Relaxed structures from a DFT study of Mn on Mo's site in MoTe2 (P63/mmc)

They can include metastable forms and reference structures, such as a clean host or a free molecule. Learned potentials proposed many of the starting structures, and made any amorphous part.

A periodic cell (MnMo37Te76, charge -1, net moment 2 μB), relaxed in r2SCAN+rVV10:
114
Lattice="-12.3977 -9.2029 0 -14.1688 6.1353 0 -7.0844 0 -14.1809" pbc="T T T"
Te -23.043 -5.084 -12.451
Te -28.309 -2.058 -12.454
Te -17.72 -2 -12.463
Te -10.65 -2.034 -12.466
Te -12.4 1.03 -12.46
Te -17.687 4.087 -12.458
Te -17.7 -8.193 -12.385
Te -26.563 -5.116 -12.422
Te -19.502 -5.085 -12.37
Te -15.965 -5.113 -12.411
Te -24.796 -2.028 -12.428
Te -21.26 -1.999 -12.449
Te -14.172 -2.032 -12.415
Te -26.584 1.03 -12.434
Te -23.047 1.05 -12.424
Te -19.485 1.045 -12.422
Te -15.939 1.032 -12.433
Te -21.255 4.094 -12.435
Te -8.787 1.079 -12.302
Mo -15.866 -7.191 -10.636
Mn -19.344 -7.086 -10.635
Mo -28.338 -4.086 -10.635
Mo -24.795 -4.075 -10.636
Mo -14.174 -4.087 -10.635
Mo -21.345 -4.006 -10.637
Mo -17.715 -3.986 -10.637
Mo -8.899 -1.108 -10.635
Mo -26.571 -1.017 -10.635
Mo -23.024 -0.994 -10.635
Mo -19.474 -1.007 -10.636
Mo -15.963 -1.009 -10.635
Mo -12.378 -0.996 -10.635
Mo -14.159 2.026 -10.635
Mo -24.834 2.079 -10.635
Mo -21.263 2.061 -10.636
Mo -17.695 2.064 -10.635
Mo -10.723 2.106 -10.635
Mo -19.444 5.027 -10.636
Te -8.787 1.077 -8.969
Te -17.699 -8.191 -8.888
Te -19.502 -5.087 -8.904
Te -15.966 -5.113 -8.86
Te -14.171 -2.032 -8.854
Te -23.043 -5.083 -8.821
Te -12.414 -5.106 -8.835
Te -28.311 -2.058 -8.817
Te -24.796 -2.027 -8.843
Te -21.259 -2 -8.824
Te -17.721 -2.002 -8.81
Te -10.649 -2.033 -8.805
Te -19.485 1.044 -8.85
Te -15.938 1.031 -8.838
Te -12.399 1.029 -8.809
Te -23.045 1.051 -8.847
Te -21.254 4.095 -8.836
Te -17.688 4.087 -8.813
Te -14.164 4.088 -8.849
Te -19.48 -7.159 -5.344
Te -15.94 -7.158 -5.345
Te -12.397 -7.158 -5.344
Te -24.798 -4.09 -5.343
Te -21.253 -4.089 -5.345
Te -17.712 -4.091 -5.346
Te -14.171 -4.089 -5.344
Te -10.627 -4.091 -5.342
Te -23.026 -1.021 -5.342
Te -19.483 -1.02 -5.342
Te -15.938 -1.022 -5.343
Te -12.397 -1.025 -5.342
Te -8.853 -1.019 -5.345
Te -5.312 -1.021 -5.342
Te -21.256 2.043 -5.342
Te -17.712 2.046 -5.341
Te -14.169 2.047 -5.344
Te -10.62 2.044 -5.349
Te -15.939 5.111 -5.341
Mo -14.169 -8.179 -3.547
Mo -23.025 -5.113 -3.548
Mo -19.482 -5.113 -3.547
Mo -15.941 -5.112 -3.545
Mo -12.399 -5.112 -3.546
Mo -8.858 -5.114 -3.542
Mo -24.796 -2.045 -3.545
Mo -21.255 -2.044 -3.545
Mo -17.711 -2.045 -3.547
Mo -14.17 -2.046 -3.544
Mo -10.625 -2.046 -3.545
Mo -7.085 -2.046 -3.546
Mo -19.484 1.024 -3.544
Mo -15.939 1.022 -3.546
Mo -12.396 1.024 -3.55
Mo -8.854 1.024 -3.545
Mo -5.312 1.024 -3.543
Mo -17.71 4.092 -3.543
Mo -14.169 4.09 -3.543
Te -21.252 -4.092 -1.751
Te -12.397 -1.02 -1.75
Te -10.626 2.045 -1.75
Te -15.936 -7.157 -1.745
Te -12.397 -7.158 -1.748
Te -24.794 -4.091 -1.747
Te -17.712 -4.09 -1.748
Te -14.167 -4.091 -1.746
Te -10.629 -4.091 -1.745
Te -7.086 -4.091 -1.745
Te -23.027 -1.026 -1.744
Te -19.482 -1.022 -1.749
Te -15.941 -1.021 -1.747
Te -8.853 -1.022 -1.748
Te -5.314 -1.023 -1.747
Te -17.71 2.045 -1.748
Te -14.167 2.043 -1.747
Te -7.082 2.046 -1.746
Te -15.938 5.117 -1.744

A periodic cell (MnMo37Te76, charge -2, net moment 3 μB), relaxed in r2SCAN+rVV10:
114
Lattice="-12.3977 -9.2029 0 -14.1688 6.1353 0 -7.0844 0 -14.1809" pbc="T T T"
Te -28.307 -2.073 -12.464
Te -10.663 -2.059 -12.456
Te -21.25 -2.006 -12.461
Te -17.718 -2.006 -12.468
Te -12.423 1.001 -12.464
Te -17.684 4.081 -12.458
Te -26.556 -5.126 -12.421
Te -23.018 -5.115 -12.429
Te -15.954 -5.12 -12.419
Te -14.183 -2.051 -12.416
Te -24.783 -2.046 -12.427
Te -26.581 1.006 -12.429
Te -23.041 1.037 -12.425
Te -19.483 1.039 -12.419
Te -15.941 1.024 -12.435
Te -21.26 4.092 -12.432
Te -17.716 -8.181 -12.347
Te -19.485 -5.11 -12.347
Te -8.858 1.021 -12.342
Mn -19.483 -7.157 -10.636
Mo -15.822 -7.173 -10.636
Mo -28.333 -4.093 -10.636
Mo -24.785 -4.09 -10.637
Mo -14.174 -4.102 -10.635
Mo -21.312 -3.987 -10.638
Mo -17.665 -3.977 -10.638
Mo -26.565 -1.051 -10.635
Mo -8.91 -1.128 -10.634
Mo -23.008 -1.006 -10.636
Mo -19.477 -1.02 -10.637
Mo -15.97 -1.01 -10.635
Mo -12.401 -1.017 -10.634
Mo -14.163 2.015 -10.635
Mo -10.746 2.046 -10.637
Mo -24.829 2.052 -10.635
Mo -21.263 2.056 -10.636
Mo -17.688 2.059 -10.635
Mo -19.438 5.011 -10.637
Te -17.715 -8.18 -8.927
Te -19.486 -5.112 -8.929
Te -15.956 -5.121 -8.854
Te -14.184 -2.052 -8.853
Te -19.483 1.036 -8.854
Te -8.859 1.022 -8.93
Te -14.157 4.079 -8.852
Te -23.018 -5.114 -8.846
Te -12.411 -5.131 -8.841
Te -28.308 -2.073 -8.809
Te -10.663 -2.06 -8.813
Te -24.782 -2.047 -8.846
Te -21.251 -2.008 -8.814
Te -17.72 -2.009 -8.805
Te -23.039 1.037 -8.846
Te -15.94 1.023 -8.836
Te -12.42 1.003 -8.807
Te -21.257 4.093 -8.839
Te -17.685 4.081 -8.814
Te -19.48 -7.157 -5.348
Te -15.939 -7.157 -5.347
Te -12.396 -7.158 -5.342
Te -24.797 -4.089 -5.343
Te -21.252 -4.087 -5.347
Te -17.71 -4.091 -5.347
Te -14.168 -4.089 -5.345
Te -10.627 -4.092 -5.342
Te -23.026 -1.022 -5.34
Te -19.483 -1.02 -5.342
Te -15.937 -1.022 -5.341
Te -12.399 -1.025 -5.342
Te -8.856 -1.02 -5.348
Te -5.311 -1.02 -5.346
Te -21.256 2.043 -5.344
Te -17.712 2.046 -5.341
Te -14.17 2.05 -5.341
Te -10.623 2.046 -5.35
Te -15.938 5.111 -5.341
Mo -14.169 -8.18 -3.545
Mo -23.025 -5.112 -3.546
Mo -19.481 -5.112 -3.548
Mo -15.939 -5.112 -3.545
Mo -12.399 -5.112 -3.544
Mo -8.858 -5.113 -3.542
Mo -24.796 -2.046 -3.542
Mo -21.255 -2.044 -3.544
Mo -17.711 -2.046 -3.547
Mo -14.169 -2.047 -3.542
Mo -10.626 -2.046 -3.545
Mo -7.085 -2.045 -3.549
Mo -19.484 1.024 -3.544
Mo -15.94 1.024 -3.544
Mo -12.397 1.024 -3.549
Mo -8.855 1.023 -3.548
Mo -5.312 1.024 -3.546
Mo -17.711 4.092 -3.543
Mo -14.168 4.092 -3.54
Te -8.853 -1.021 -1.75
Te -10.626 2.045 -1.75
Te -15.938 -7.157 -1.745
Te -12.397 -7.158 -1.744
Te -24.792 -4.089 -1.741
Te -21.251 -4.091 -1.749
Te -17.71 -4.091 -1.746
Te -14.166 -4.092 -1.742
Te -10.628 -4.09 -1.742
Te -7.084 -4.089 -1.745
Te -23.026 -1.024 -1.74
Te -19.48 -1.022 -1.747
Te -15.941 -1.022 -1.746
Te -12.396 -1.02 -1.748
Te -5.315 -1.022 -1.748
Te -17.711 2.046 -1.746
Te -14.166 2.044 -1.744
Te -7.083 2.047 -1.749
Te -15.94 5.116 -1.741

A periodic cell (MnMo37Te76, net moment 1 μB), relaxed in r2SCAN+rVV10:
114
Lattice="-12.3977 -9.2029 0 -14.1688 6.1353 0 -7.0844 0 -14.1809" pbc="T T T"
Te -23.068 -5.097 -12.461
Te -28.309 -2.067 -12.454
Te -21.266 -2.036 -12.453
Te -17.727 -2.048 -12.459
Te -10.647 -2.042 -12.457
Te -12.417 1.014 -12.456
Te -17.694 4.061 -12.452
Te -17.68 -8.211 -12.398
Te -26.579 -5.132 -12.422
Te -15.946 -5.123 -12.43
Te -24.796 -2.038 -12.428
Te -14.176 -2.047 -12.417
Te -26.569 1.024 -12.433
Te -23.036 1.031 -12.433
Te -19.494 1.009 -12.421
Te -15.953 1.004 -12.434
Te -21.26 4.09 -12.432
Te -19.519 -5.165 -12.34
Te -8.834 1.069 -12.337
Mn -19.376 -7.221 -10.636
Mo -15.873 -7.183 -10.637
Mo -28.353 -4.099 -10.636
Mo -24.807 -4.09 -10.637
Mo -14.172 -4.104 -10.635
Mo -21.37 -4.041 -10.636
Mo -17.691 -4.044 -10.636
Mo -19.489 -1.054 -10.636
Mo -8.895 -1.076 -10.635
Mo -26.571 -1.023 -10.637
Mo -23.016 -1.008 -10.635
Mo -15.971 -1.035 -10.635
Mo -12.387 -1.011 -10.634
Mo -21.266 2.048 -10.634
Mo -17.711 2.035 -10.634
Mo -14.18 2.008 -10.635
Mo -24.804 2.061 -10.635
Mo -10.737 2.108 -10.636
Mo -19.442 5.049 -10.634
Te -17.68 -8.208 -8.873
Te -19.519 -5.164 -8.932
Te -14.176 -2.048 -8.852
Te -8.835 1.07 -8.935
Te -14.18 4.073 -8.85
Te -23.069 -5.095 -8.813
Te -15.947 -5.125 -8.843
Te -12.399 -5.113 -8.838
Te -28.311 -2.066 -8.822
Te -24.797 -2.039 -8.846
Te -21.267 -2.037 -8.818
Te -17.729 -2.048 -8.813
Te -10.646 -2.042 -8.813
Te -23.034 1.03 -8.836
Te -19.493 1.008 -8.848
Te -15.951 1.004 -8.835
Te -12.415 1.015 -8.814
Te -21.259 4.091 -8.836
Te -17.693 4.061 -8.817
Te -19.481 -7.157 -5.34
Te -15.941 -7.157 -5.341
Te -12.397 -7.157 -5.344
Te -24.798 -4.09 -5.342
Te -21.253 -4.089 -5.343
Te -17.714 -4.091 -5.344
Te -14.171 -4.088 -5.342
Te -10.626 -4.089 -5.343
Te -23.026 -1.021 -5.342
Te -19.482 -1.02 -5.342
Te -15.938 -1.022 -5.341
Te -12.398 -1.024 -5.34
Te -8.855 -1.017 -5.343
Te -5.312 -1.019 -5.341
Te -21.255 2.047 -5.343
Te -17.712 2.046 -5.341
Te -14.169 2.048 -5.34
Te -10.624 2.044 -5.343
Te -15.939 5.113 -5.34
Mo -14.167 -8.179 -3.546
Mo -23.026 -5.112 -3.546
Mo -19.483 -5.112 -3.544
Mo -15.941 -5.111 -3.545
Mo -12.398 -5.113 -3.547
Mo -8.857 -5.112 -3.545
Mo -24.796 -2.044 -3.546
Mo -21.254 -2.043 -3.546
Mo -17.712 -2.044 -3.547
Mo -14.169 -2.045 -3.542
Mo -10.625 -2.045 -3.545
Mo -7.085 -2.043 -3.547
Mo -19.483 1.025 -3.545
Mo -15.94 1.024 -3.544
Mo -12.397 1.024 -3.546
Mo -8.855 1.025 -3.543
Mo -5.313 1.025 -3.542
Mo -17.71 4.093 -3.543
Mo -14.17 4.092 -3.542
Te -21.256 -4.089 -1.75
Te -15.937 -7.155 -1.747
Te -12.396 -7.156 -1.749
Te -24.795 -4.088 -1.747
Te -17.714 -4.087 -1.748
Te -14.167 -4.092 -1.747
Te -10.629 -4.091 -1.746
Te -7.085 -4.088 -1.749
Te -23.027 -1.023 -1.748
Te -19.483 -1.02 -1.75
Te -15.942 -1.021 -1.747
Te -12.397 -1.021 -1.748
Te -8.855 -1.022 -1.749
Te -5.315 -1.022 -1.748
Te -17.711 2.047 -1.749
Te -14.168 2.046 -1.747
Te -10.628 2.046 -1.748
Te -7.084 2.048 -1.745
Te -15.94 5.118 -1.744

A periodic cell (MnMo17Te36, charge +1, net moment 2 μB), relaxed in HSE06:
54
Lattice="10.6266 0 0 5.3133 9.2029 0 0 0 14.1809" pbc="T T T"
Te 5.318 1.006 1.72
Te 8.895 7.181 1.685
Te 12.37 7.18 1.705
Te 1.768 0.98 1.836
Te 8.879 1.016 1.844
Te 3.528 4.082 1.786
Te 7.094 4.098 1.765
Te 10.615 4.18 1.772
Te 5.318 7.136 1.758
Mo 3.613 2.013 3.539
Mo 7.009 2.048 3.539
Mn 10.651 2.182 3.54
Mo 5.318 5.107 3.539
Mo 8.822 5.224 3.54
Mo 12.397 5.207 3.54
Mo 7.153 8.035 3.538
Mo 14.12 8.067 3.539
Mo 10.625 8.187 3.54
Te 1.77 0.979 5.245
Te 8.88 1.015 5.235
Te 3.529 4.081 5.293
Te 7.095 4.097 5.313
Te 10.615 4.179 5.307
Te 5.319 7.135 5.321
Te 5.318 1.005 5.359
Te 8.895 7.181 5.394
Te 12.372 7.18 5.374
Te 3.539 2.042 8.861
Te 7.085 2.042 8.862
Te 10.626 2.042 8.864
Te 5.311 5.108 8.865
Te 8.854 5.109 8.865
Te 12.397 5.109 8.864
Te 7.082 8.178 8.864
Te 10.627 8.181 8.87
Te 14.17 8.179 8.863
Mo 1.773 1.024 10.635
Mo 5.316 1.029 10.635
Mo 8.859 1.024 10.635
Mo 3.543 4.089 10.634
Mo 7.087 4.089 10.635
Mo 10.63 4.09 10.634
Mo 5.316 7.157 10.634
Mo 8.856 7.159 10.634
Mo 12.405 7.158 10.634
Te 3.539 2.042 12.408
Te 7.086 2.042 12.407
Te 10.626 2.043 12.406
Te 5.311 5.108 12.404
Te 8.854 5.109 12.403
Te 12.397 5.109 12.405
Te 7.082 8.178 12.405
Te 10.628 8.18 12.399
Te 14.169 8.178 12.405

A periodic cell (MnMo17Te36, charge +1), relaxed in HSE06 with forces of up to 0.24 eV/Å left:
54
Lattice="10.6266 0 0 5.3133 9.2029 0 0 0 14.1809" pbc="T T T"
Te 5.316 1.011 1.726
Te 8.885 7.177 1.718
Te 12.38 7.174 1.73
Te 1.774 0.997 1.811
Te 8.862 1.019 1.817
Te 3.537 4.088 1.786
Te 7.092 4.097 1.77
Te 10.615 4.138 1.781
Te 5.319 7.146 1.764
Mo 3.603 2.014 3.54
Mo 7.013 2.042 3.539
Mn 10.634 2.117 3.54
Mo 5.321 5.114 3.54
Mo 8.838 5.198 3.54
Mo 12.395 5.181 3.541
Mo 7.139 8.102 3.54
Mo 14.135 8.106 3.541
Mo 10.629 8.191 3.54
Te 1.776 0.996 5.27
Te 8.863 1.019 5.262
Te 3.538 4.087 5.295
Te 7.092 4.096 5.309
Te 10.615 4.135 5.298
Te 5.32 7.145 5.317
Te 5.317 1.01 5.354
Te 8.885 7.175 5.362
Te 12.38 7.173 5.351
Te 3.539 2.042 8.862
Te 7.086 2.043 8.863
Te 10.626 2.043 8.864
Te 5.312 5.109 8.865
Te 8.854 5.111 8.865
Te 12.398 5.11 8.864
Te 7.082 8.18 8.865
Te 10.627 8.181 8.871
Te 14.17 8.18 8.863
Mo 1.774 1.026 10.634
Mo 5.316 1.031 10.634
Mo 8.86 1.026 10.634
Mo 3.544 4.09 10.634
Mo 7.088 4.09 10.634
Mo 10.63 4.092 10.633
Mo 5.316 7.159 10.634
Mo 8.857 7.16 10.634
Mo 12.405 7.159 10.634
Te 3.539 2.043 12.406
Te 7.086 2.043 12.406
Te 10.626 2.044 12.404
Te 5.311 5.109 12.403
Te 8.854 5.11 12.402
Te 12.397 5.11 12.404
Te 7.082 8.179 12.404
Te 10.627 8.181 12.397
Te 14.169 8.18 12.404

A periodic cell (MnMo17Te36, net moment 1 μB), relaxed in HSE06:
54
Lattice="10.6266 0 0 5.3133 9.2029 0 0 0 14.1809" pbc="T T T"
Te 5.312 0.983 1.716
Te 8.876 7.163 1.709
Te 12.354 7.165 1.705
Te 1.772 0.968 1.825
Te 3.515 4.065 1.814
Te 7.083 4.074 1.783
Te 10.608 4.14 1.797
Te 5.305 7.126 1.773
Te 8.874 0.995 1.86
Mo 3.618 1.97 3.546
Mo 6.988 2.019 3.546
Mn 10.674 2.111 3.547
Mo 5.316 5.099 3.546
Mo 8.818 5.204 3.547
Mo 12.365 5.211 3.546
Mo 7.139 8.038 3.546
Mo 14.098 8.048 3.545
Mo 10.619 8.176 3.546
Te 8.874 0.994 5.232
Te 1.774 0.967 5.269
Te 3.515 4.064 5.278
Te 7.084 4.073 5.309
Te 10.609 4.141 5.295
Te 5.305 7.125 5.319
Te 5.312 0.983 5.377
Te 8.877 7.162 5.384
Te 12.357 7.166 5.387
Te 3.538 2.029 8.862
Te 7.084 2.029 8.863
Te 10.624 2.03 8.864
Te 5.31 5.094 8.864
Te 8.852 5.097 8.865
Te 12.395 5.096 8.863
Te 7.08 8.165 8.865
Te 10.624 8.167 8.87
Te 14.169 8.166 8.864
Mo 1.772 1.011 10.636
Mo 5.314 1.016 10.636
Mo 8.858 1.011 10.637
Mo 3.542 4.076 10.636
Mo 7.085 4.076 10.637
Mo 10.628 4.078 10.636
Mo 5.314 7.143 10.636
Mo 8.854 7.145 10.637
Mo 12.402 7.144 10.635
Te 3.539 2.03 12.411
Te 7.084 2.029 12.41
Te 10.625 2.03 12.408
Te 5.309 5.094 12.409
Te 8.853 5.096 12.407
Te 12.396 5.096 12.408
Te 7.08 8.165 12.407
Te 10.626 8.166 12.402
Te 14.168 8.165 12.408

A periodic cell (MnMo17Te36, charge -1, net moment 2 μB), relaxed in HSE06:
54
Lattice="10.6266 0 0 5.3133 9.2029 0 0 0 14.1809" pbc="T T T"
Te 5.315 0.982 1.681
Te 8.907 7.184 1.681
Te 12.357 7.18 1.676
Te 1.819 0.982 1.794
Te 3.514 4.079 1.827
Te 7.088 4.094 1.791
Te 10.607 4.148 1.8
Te 5.318 7.171 1.807
Te 8.879 1.039 1.887
Mo 3.642 1.953 3.542
Mo 6.925 2.003 3.541
Mn 10.774 2.114 3.541
Mo 5.319 5.11 3.542
Mo 8.819 5.263 3.541
Mo 12.364 5.251 3.541
Mo 7.218 8.086 3.542
Mo 14.031 8.067 3.544
Mo 10.645 8.186 3.542
Te 8.881 1.041 5.197
Te 1.819 0.981 5.291
Te 3.514 4.079 5.256
Te 7.088 4.094 5.291
Te 10.608 4.147 5.28
Te 5.318 7.17 5.278
Te 5.314 0.981 5.402
Te 8.907 7.183 5.403
Te 12.356 7.178 5.409
Te 3.539 2.045 8.858
Te 7.085 2.045 8.859
Te 10.625 2.044 8.859
Te 5.307 5.11 8.854
Te 8.85 5.109 8.86
Te 12.395 5.11 8.858
Te 7.079 8.178 8.86
Te 10.623 8.181 8.866
Te 14.169 8.182 8.857
Mo 1.773 1.024 10.632
Mo 5.315 1.029 10.633
Mo 8.858 1.026 10.632
Mo 3.542 4.092 10.632
Mo 7.081 4.093 10.633
Mo 10.627 4.093 10.633
Mo 5.312 7.157 10.632
Mo 8.853 7.158 10.632
Mo 12.402 7.159 10.631
Te 3.539 2.045 12.407
Te 7.086 2.045 12.407
Te 10.625 2.044 12.406
Te 5.307 5.111 12.41
Te 8.85 5.109 12.405
Te 12.395 5.11 12.406
Te 7.079 8.177 12.405
Te 10.625 8.178 12.399
Te 14.169 8.181 12.406

A periodic cell (MnMo17Te36, charge -2, net moment 3 μB), relaxed in HSE06:
54
Lattice="10.6266 0 0 5.3133 9.2029 0 0 0 14.1809" pbc="T T T"
Te 5.334 0.983 1.676
Te 8.913 7.188 1.714
Te 12.378 7.206 1.659
Te 1.796 0.993 1.828
Te 8.831 1.016 1.833
Te 3.502 4.079 1.839
Te 7.093 4.104 1.796
Te 10.622 4.107 1.845
Te 5.32 7.163 1.792
Mo 3.682 1.933 3.54
Mo 6.946 2.014 3.542
Mn 10.617 2.004 3.541
Mo 5.318 5.123 3.541
Mo 8.833 5.252 3.542
Mo 12.377 5.324 3.541
Mo 7.183 8.094 3.542
Mo 14.067 8.081 3.542
Mo 10.671 8.19 3.542
Te 3.502 4.079 5.242
Te 10.623 4.107 5.237
Te 1.794 0.993 5.253
Te 8.832 1.016 5.251
Te 7.093 4.104 5.287
Te 5.32 7.161 5.293
Te 5.331 0.983 5.407
Te 8.912 7.189 5.37
Te 12.377 7.205 5.425
Te 3.541 2.047 8.857
Te 7.087 2.048 8.858
Te 10.627 2.046 8.857
Te 5.311 5.112 8.852
Te 8.855 5.111 8.856
Te 12.397 5.112 8.856
Te 7.083 8.181 8.856
Te 10.627 8.183 8.864
Te 14.172 8.183 8.857
Mo 1.774 1.026 10.632
Mo 5.317 1.032 10.634
Mo 8.86 1.028 10.632
Mo 3.545 4.095 10.633
Mo 7.085 4.096 10.633
Mo 10.629 4.095 10.633
Mo 5.317 7.159 10.632
Mo 8.856 7.159 10.631
Mo 12.405 7.16 10.632
Te 3.54 2.047 12.409
Te 7.088 2.048 12.409
Te 10.627 2.045 12.408
Te 5.311 5.112 12.413
Te 8.854 5.112 12.409
Te 12.397 5.111 12.41
Te 7.083 8.18 12.408
Te 10.626 8.18 12.401
Te 14.173 8.182 12.406

A periodic cell (MnMo17Te36, charge -3), relaxed in HSE06 with forces of up to 0.11 eV/Å left:
54
Lattice="10.6266 0 0 5.3133 9.2029 0 0 0 14.1809" pbc="T T T"
Te 5.329 0.992 1.738
Te 7.041 4.116 1.743
Te 12.373 7.196 1.657
Te 1.79 0.987 1.772
Te 5.286 7.153 1.793
Te 8.858 7.161 1.796
Te 8.907 1.078 1.939
Te 10.613 3.98 1.935
Te 3.465 4.069 1.859
Mo 3.574 1.917 3.549
Mo 6.94 2.128 3.55
Mo 12.359 5.338 3.55
Mo 10.691 8.162 3.549
Mn 10.835 1.868 3.553
Mo 5.314 5.109 3.551
Mo 8.735 5.141 3.551
Mo 14.065 8.056 3.553
Mo 7.076 8.171 3.552
Te 8.907 1.08 5.162
Te 10.613 3.98 5.168
Te 3.463 4.071 5.242
Te 1.795 0.987 5.332
Te 5.286 7.151 5.316
Te 8.861 7.163 5.304
Te 5.329 0.992 5.36
Te 7.042 4.116 5.356
Te 12.374 7.197 5.445
Te 3.539 2.051 8.875
Te 7.082 2.051 8.857
Te 10.624 2.052 8.854
Te 5.307 5.117 8.856
Te 8.847 5.112 8.871
Te 12.388 5.113 8.852
Te 7.079 8.178 8.857
Te 10.622 8.183 8.864
Te 14.169 8.187 8.869
Mo 1.76 1.02 10.637
Mo 5.33 1.028 10.643
Mo 8.856 1.047 10.639
Mo 3.536 4.115 10.64
Mo 7.071 4.088 10.642
Mo 10.632 4.093 10.642
Mo 5.324 7.158 10.642
Mo 8.851 7.169 10.641
Mo 12.392 7.152 10.637
Te 10.624 2.048 12.422
Te 3.537 2.052 12.405
Te 7.087 2.05 12.428
Te 5.306 5.117 12.426
Te 8.847 5.112 12.414
Te 12.389 5.116 12.427
Te 7.081 8.184 12.423
Te 10.627 8.18 12.417
Te 14.165 8.188 12.407

A periodic cell (MnMo17Te36, charge -3, net moment 4 μB), relaxed in HSE06 with forces of up to 0.19 eV/Å left:
54
Lattice="10.6266 0 0 5.3133 9.2029 0 0 0 14.1809" pbc="T T T"
Te 5.294 0.974 1.676
Te 8.895 7.166 1.697
Te 12.355 7.195 1.682
Te 8.813 1.014 1.847
Te 3.501 4.071 1.826
Te 7.085 4.086 1.818
Te 10.626 4.109 1.842
Te 5.296 7.156 1.808
Te 1.764 0.979 1.859
Mo 3.658 1.948 3.55
Mo 8.851 5.252 3.55
Mo 7.193 8.052 3.549
Mo 6.907 1.979 3.55
Mn 10.579 2.061 3.551
Mo 5.29 5.107 3.55
Mo 12.388 5.288 3.551
Mo 14.042 8.089 3.551
Mo 10.618 8.182 3.55
Te 1.766 0.979 5.242
Te 8.815 1.013 5.255
Te 3.501 4.071 5.275
Te 7.086 4.086 5.28
Te 10.626 4.11 5.258
Te 5.297 7.155 5.294
Te 5.293 0.974 5.424
Te 8.895 7.165 5.402
Te 12.355 7.195 5.42
Te 5.354 5.125 8.822
Te 7.082 8.125 8.808
Te 7.083 2.045 8.874
Te 10.641 2.05 8.891
Te 3.496 2.07 8.924
Te 8.844 5.118 8.855
Te 12.399 5.123 8.876
Te 10.613 8.184 8.881
Te 14.184 8.179 8.877
Mo 1.742 0.859 10.64
Mo 5.318 1.025 10.642
Mo 8.856 1.022 10.64
Mo 7.089 4.105 10.642
Mo 10.59 4.142 10.641
Mo 3.631 4.205 10.641
Mo 5.354 7.14 10.64
Mo 8.825 7.154 10.641
Mo 12.406 7.176 10.64
Te 7.084 2.043 12.409
Te 10.641 2.049 12.389
Te 3.495 2.068 12.36
Te 8.844 5.118 12.428
Te 12.4 5.124 12.404
Te 10.614 8.182 12.4
Te 14.185 8.178 12.402
Te 5.354 5.127 12.461
Te 7.082 8.126 12.472

A periodic cell (MnMo17Te36, charge -3, net moment 4 μB), relaxed in HSE06 with forces of up to 0.10 eV/Å left:
54
Lattice="10.6266 0 0 5.3133 9.2029 0 0 0 14.1809" pbc="T T T"
Te 5.336 0.985 1.678
Te 8.91 7.188 1.723
Te 12.379 7.207 1.664
Te 1.791 0.994 1.83
Te 8.835 1.018 1.839
Te 3.504 4.077 1.843
Te 7.092 4.106 1.792
Te 10.621 4.105 1.841
Te 5.319 7.159 1.785
Mo 3.682 1.93 3.541
Mo 6.947 2.024 3.542
Mn 10.621 2.016 3.541
Mo 5.322 5.126 3.542
Mo 8.831 5.239 3.542
Mo 12.373 5.32 3.542
Mo 7.168 8.093 3.542
Mo 14.079 8.077 3.541
Mo 10.672 8.195 3.542
Te 8.835 1.017 5.244
Te 3.504 4.077 5.239
Te 10.622 4.105 5.242
Te 1.789 0.994 5.253
Te 7.093 4.106 5.291
Te 5.319 7.159 5.3
Te 5.333 0.985 5.406
Te 8.91 7.187 5.362
Te 12.38 7.206 5.42
Te 3.527 2.056 8.848
Te 10.659 2.055 8.826
Te 12.394 5.048 8.787
Te 7.085 2.067 8.859
Te 5.297 5.115 8.866
Te 8.871 5.115 8.873
Te 7.079 8.178 8.856
Te 10.652 8.191 8.9
Te 14.125 8.205 8.919
Mo 1.774 1.024 10.633
Mo 5.284 1.097 10.633
Mo 8.919 1.137 10.634
Mo 3.507 4.092 10.632
Mo 7.088 4.107 10.632
Mo 10.674 4.079 10.633
Mo 12.381 6.974 10.632
Mo 5.327 7.157 10.632
Mo 8.849 7.164 10.631
Te 14.125 8.203 12.347
Te 3.527 2.056 12.417
Te 7.085 2.068 12.407
Te 10.66 2.054 12.44
Te 5.298 5.115 12.398
Te 8.87 5.115 12.39
Te 7.08 8.177 12.407
Te 10.652 8.188 12.363
Te 12.395 5.048 12.476

A periodic cell (MnMo17Te36, charge +1), relaxed in HSE06 with forces of up to 0.11 eV/Å left:
54
Lattice="10.6266 0 0 5.3133 9.2029 0 0 0 14.1809" pbc="T T T"
Te 8.857 7.148 1.747
Te 1.696 1.036 1.848
Te 5.314 1.008 1.78
Te 8.93 1.051 1.847
Te 3.547 4.076 1.754
Te 7.079 4.084 1.75
Te 5.314 7.126 1.758
Te 12.398 7.143 1.765
Te 10.619 4.019 1.853
Mn 10.624 2.034 3.545
Mo 3.537 2.053 3.545
Mo 7.08 2.061 3.546
Mo 5.309 5.08 3.546
Mo 8.81 5.119 3.546
Mo 12.427 5.099 3.547
Mo 7.078 8.125 3.545
Mo 10.618 8.148 3.546
Mo 14.178 8.141 3.545
Te 1.696 1.035 5.242
Te 8.931 1.051 5.244
Te 10.618 4.019 5.239
Te 5.314 1.008 5.311
Te 3.548 4.075 5.337
Te 7.079 4.082 5.342
Te 5.315 7.126 5.332
Te 8.857 7.148 5.344
Te 12.398 7.143 5.327
Te 3.539 2.028 8.863
Te 7.083 2.029 8.863
Te 10.625 2.03 8.867
Te 5.311 5.097 8.87
Te 8.854 5.097 8.864
Te 12.396 5.097 8.864
Te 7.082 8.168 8.865
Te 10.626 8.166 8.869
Te 14.167 8.167 8.864
Mo 1.774 1.012 10.636
Mo 5.315 1.015 10.635
Mo 8.857 1.011 10.635
Mo 3.541 4.076 10.635
Mo 7.09 4.076 10.635
Mo 10.629 4.08 10.634
Mo 8.855 7.146 10.635
Mo 12.403 7.146 10.636
Mo 5.315 7.151 10.636
Te 3.539 2.029 12.408
Te 7.083 2.029 12.407
Te 10.624 2.031 12.403
Te 5.311 5.097 12.4
Te 8.855 5.096 12.405
Te 12.395 5.096 12.406
Te 7.082 8.166 12.407
Te 10.626 8.166 12.402
Te 14.167 8.167 12.408
